{"compound": "rhombohedral chromium tribromide", "method": "rev-vdW-DF2", "largest spin moment on one atom [μB]": 2.905, "experiment": "ordered moment 2.74 μB (for Cr, extrapolated to 0 K, by neutron diffraction, on a powder)"}
{"compound": "Al8Zn8Ni7Sc6", "space_group": "Fm-3m", "method": "DFT (PBE)", "lattice constant a [Å]": 12.08}